First-principles data

Q: What does PET-OMAD-S (machine-learned potential) give for zinc-blende cadmium telluride?
A: The volume is 34.3 Å³ per atom.
When it is measured, the volume is 34.01 Å³/atom (diffraction).

Q: What does vdW-DF-cx give for SrLaGaO4 (strontium lanthanum gallate) (I4mm, no. 107) ((110) biaxial strain, ε = -0.75%)?
A: The volume is 13.2 Å³ per atom.

Task: estimate the PET-OMAD-S (machine-learned potential) result for Sb2Se3 (antimony selenide) (P61, no. 169).
Answer: volume 30.1 Å³ per atom
When Sb2Se3 (Pnma) is measured, the volume is 27.09 Å³/atom (diffraction).

Q: What does r2SCAN+D3(BJ) give for SrBaTi2O6 (P4/mmm) (-2% biaxial strain in the (001) plane)?
A: The volume is 11.9 Å³ per atom.

Q: What does GFN1-xTB (tight binding) give for SnGe6C (P3m1, no. 156) (uniaxial strain ε = +1% along [0001])?
A: The volume is 21.9 Å³ per atom.

Q: What does MACE-MPA-0 (machine-learned potential) give for sillimanite (Al2SiO5) ((100) biaxial strain, ε = +0.8%)?
A: The volume is 10.8 Å³ per atom.
In experiments on unstrained Al2SiO5 (Pnma), the volume is 10.35 Å³/atom (diffraction).

Task: estimate the MACE-MPA-0 (machine-learned potential) result for Tl2Ga2SeTe3 (Fmm2, no. 42) (under an applied pressure of 4.5 GPa).
Answer: volume 27.5 Å³ per atom

Q: What does PET-OMat-S (machine-learned potential) give for ScCo6InN2 (P4/mmm, no. 123) ((001) biaxial strain, ε = -1%)?
A: The volume is 11.2 Å³ per atom.

Task: estimate the LDA result for Zn4S3Se (P3m1).
Answer: volume 19.5 Å³ per atom

Task: estimate the rev-vdW-DF2 result for WCr3O12 (Pm, no. 6) ((001) biaxial strain, ε = +3.6%).
Answer: volume 12.3 Å³ per atom

Task: estimate the r2SCAN result for face-centered cubic tungsten.
Answer: volume 16.3 Å³ per atom
Experimentally, W (Im-3m) has a volume of 15.85 Å³/atom (298 K, diffraction).

Q: What does optB88-vdW give for TiW2MoS8 (P3m1, no. 156) (uniaxial strain ε = -3% along [11-20])?
A: The volume is 18.2 Å³ per atom.

Q: What does PET-OMAD-S (machine-learned potential) give for TaNbVC2 (R3m, no. 160) (uniaxial strain ε = +2.25% along [0001])?
A: The volume is 11.8 Å³ per atom.

Q: What does SevenNet-l3i5 (machine-learned potential) give for ZnP4 (zinc tetraphosphide) (P21/c, no. 14)?
A: The volume is 18.6 Å³ per atom.

Task: estimate the rev-vdW-DF2 result for HgI (Fm-3m).
Answer: volume 33.6 Å³ per atom
When HgI (I4/mmm) is measured, the volume is 35.39 Å³/atom (diffraction).

Task: estimate the SevenNet-l3i5 (machine-learned potential) result for ScTaO4 (Cmc21) (+0.8% biaxial strain in the (100) plane).
Answer: volume 13.2 Å³ per atom

Task: estimate the PET-OMAD-S (machine-learned potential) result for Sn3Ge4Si5 (P3m1) (-1% biaxial strain in the (0001) plane).
Answer: volume 23.8 Å³ per atom

Task: estimate the PBE+U result for Cu2MnV3O8 (P31c, no. 159).
Answer: volume 11.1 Å³ per atom

Q: What does r2SCAN give for TaW2Mo3C6 (P3m1) (+0.75% biaxial strain in the (0001) plane)?
A: The volume is 10.7 Å³ per atom.

Task: estimate the PBEsol result for HfZrMo4N6 (P312, no. 149).
Answer: volume 10.4 Å³ per atom

Q: What does PBEsol+D3(BJ) give for AlBN2 (P-6m2, no. 187)?
A: The volume is 11.7 Å³ per atom.

Task: estimate the PBEsol result for RuW2NbO8 (Cmmm, no. 65) (uniaxial strain ε = +1.5% along [001]).
Answer: volume 11.1 Å³ per atom

Task: estimate the PBEsol result for In2Ga3PAs4 (R3m, no. 160).
Answer: volume 24.3 Å³ per atom

Q: What does CHGNet 0.3.0 (machine-learned potential) give for CoWP (Pnma) (-1.5% biaxial strain in the (001) plane) (remark: doubtful: it relaxed to a cell whose proportions differ from the given one's by over 8%)?
A: The volume is 12.2 Å³ per atom.

Task: estimate the PBEsol result for FeAs (P63/mmc) (remark: not the ground state).
Answer: volume 13.5 Å³ per atom
Measurements on FeAs (Pnma) find a volume of 13.82 Å³/atom (diffraction).

Q: What does Tersoff (force field) give for Ge3Si (P-6m2, no. 187) (uniaxial strain ε = +1% along [0001])?
A: The volume is 22.1 Å³ per atom.

Task: estimate the PET-OMat-S (machine-learned potential) result for AgLaO2 (R-3m, no. 166).
Answer: volume 19.7 Å³ per atom

Q: What does r2SCAN+rVV10 give for anatase IrO2 (I41/amd)?
A: The volume is 12.2 Å³ per atom.
As measured, IrO2 (P42/mnm) has a volume of 10.68 Å³/atom (diffraction).

Q: What does MACE-MPA-0 (machine-learned potential) give for Sc2Al2As3N (I4/mmm, no. 139)?
A: The volume is 18.0 Å³ per atom.

Task: estimate the PET-OMat-S (machine-learned potential) result for MnFe3Pd2Pt2 (P4mm, no. 99).
Answer: volume 14.2 Å³ per atom

Q: What does PBE give for rhombohedral perovskite cesium germanium chloride ((0001) biaxial strain, ε = +1.5%)?
A: The volume is 34.1 Å³ per atom.

Task: estimate the PBEsol result for Co5O8 (F-43m).
Answer: volume 9.7 Å³ per atom